DFT results

compound	space group	functional	ΔHf [eV atom⁻¹]	measured
Eu2ZnGe2OS6	P-421m	optB88-vdW	-1.34	-
hexagonal Sc5Ga3	P63/mcm, No. 193	RPBE	-0.51	formation enthalpy = -475.2 kJ/mol (powder, 298 K, direct synthesis calorimetry)